First-principles data

| Crystal | Symmetry | Method | Result | experiment |
|---|---|---|---|---|
| cubic Zn₃Al | No. 221 | PBEsol | ω_log 13.3 meV; London penetration depth λ_L in the clean limit 21 nm; superconducting coherence length in the clean limit 1958 nm; twice the first moment of the Eliashberg function α²F(ω) 158 meV² | - |
| tetragonal Cs₂In₃ | No. 139 | r²SCAN+rVV10 | enthalpy of formation -0.3 eV/atom | - |
| trigonal YZnPS | No. 156 | r2SCAN | energy above the lowest-energy combination of other phases 8 meV atom⁻¹ | - |
| half-Heusler MgAuSn | - | isotropic Eliashberg theory in r²SCAN | isotropic Eliashberg T_c 0.0 K | - |
| rhombohedral CuGePSe | No. 160 | r2SCAN | Drude plasma frequency calculated with r2SCAN 1.50 eV; ρ(300 K) for 8 nm × 8 nm wire from r2SCAN 134.2 micro-ohm cm; phonon-limited resistivity at 77 K from the Ziman formula (r2SCAN) 9.20 micro-ohm cm; relative temperature coefficient of the electron-phonon resistivity, d(ln ρ)/dT, at 300 K 0.39 % per K; Drude mean free time of electrons at 300 K from the r2SCAN functional 32.5 fs; resistivity ratio of the least conductive to the most conductive direction at the r2SCAN level 2.34 | - |
| trigonal LiSbTeO₆ | No. 149 | vdW-DF-cx | average volume per atom 12 Å³ per atom | - |
| monoclinic KNa₂B₃O₆ | No. 9 | r2SCAN | computed electronic band gap 4.8 eV | - |
| triclinic Ba₂P₂TeO₉ | No. 2 | r2SCAN | enthalpy of formation -2.6 eV/atom | - |
| B2 YAu | - | r2SCAN | fraction of incident solar radiation absorbed by a flat surface 38 %; −Re(ε)/Im(ε) at a wavelength of 633 nm 0.52; 633 nm reflectivity 48 %; daylight transmittance at a film thickness of 10 nm 53 % | - |
| rhombohedral Zr₂CN | No. 166 | PBEsol | ω_log 39.4 meV; London penetration depth λ_L in the clean limit 37 nm; superconducting coherence length in the clean limit 525 nm; spread of SC gap Δ(k) over the FS 30 %; twice the first moment of the Eliashberg function α²F(ω) 1050 meV² | - |
| tetragonal LiAlH | No. 123 | r²SCAN+rVV10 | net spin moment 0.0 μ_B/atom | - |
| BaTb2NiO5 | Immm | r2SCAN | average volume per atom 14 Å³ per atom | volume = 13.90 Å³/atom (diffraction) |